InTlSe2 in I4/mcm, (001) in-plane biaxial strain of +1.5% / revPBE+D3(BJ) / N(E) within ~0.2 eV of EF: 0.254 states/eV per atom
KBiTi2O6 in P4/mmm / GW (G0W0@PBEsol) / calculated band gap Eg: 3.3 eV [lab value: K0.5Bi0.5TiO3 (alloy, P4mm): optical gap 3.01 eV (ceramic, direct-gap Tauc plot, UV-visible Tauc plot)]
hcp Au in P63/mmc / RPBE / mean atomic volume: 18 Å^3/atom [lab value: volume 17.77 Å³/atom (diffraction)]
PbSn4Se5 in I4/mmm, uniaxial [100] strain of +2.25% / GGA-PBEsol / mean atomic volume: 27 Å^3/atom
HfSiO4 in Cmmm, (100) in-plane biaxial strain of +2.4% / GGA-PBE / longest Si bond length in the first coordination shell: 1.939 Å / (100) out-of-plane strain: -1.303 %
SrAl4 in I4/mmm / RPBE / softest optical mode frequency at q = 0 (negative if unstable): 57.55 1/cm
Hf2ZrS6 in R-3 / GW (G0W0@PBE) / calculated band gap Eg: 1.6 eV
ordered Mg0.5Cd0.5S in P3m1 / GGA-PBE / ρ_calc: 3.409 g cm⁻³ / average nearest-neighbor distance ⟨dNN⟩: 2.493 Å / lattice parameter a: 4.118 Å / cell parameter along the c axis: 6.662 Å / S-site bond length averaged over the 4 nearest neighbours: 2.515 Å
Cr3Ge in Cmmm / LDA (remark: doubtful: it includes the strain energy of another functional's geometry) / E − E(Pm-3m): 54.49 meV per atom
TiNbC2 in P4/mmm / LDA / mean atomic volume: 10 Å^3/atom
monoclinic CoGe, (001) in-plane biaxial strain of -0.8% / PET-OMat-S (machine-learned potential) / mean atomic volume: 13 Å^3/atom
CsAlO2 in Fd-3m / GGA-PBEsol (remark: doubtful) / orientationally averaged effective hole mass (harmonic average): 1.671 m_0
Fe12Pt3Pd in I4/mmm, under uniaxial strain of +2% in the [001] direction, other dimensions fixed / EAM (force field) / energy difference ΔE with respect to the unstrained lattice: 2.517 meV per atom / uniaxial stress (tension positive): 3.352 GPa
LiZnC12 in P6/mmm / GFN1-xTB (tight binding) / mean atomic volume: 11 Å^3/atom
wurtzite InSb in P63mc, (11-20) in-plane biaxial strain of -0.5% / GGA-PBE / energy difference ΔE with respect to the unstrained lattice: 0.380 meV per atom / average in-plane stress (tensile positive): -0.348 GPa
ordered Mg0.5Zn0.5O in P3m1 / GGA-PBEsol / orientationally averaged effective hole mass (harmonic average): 0.800 m_0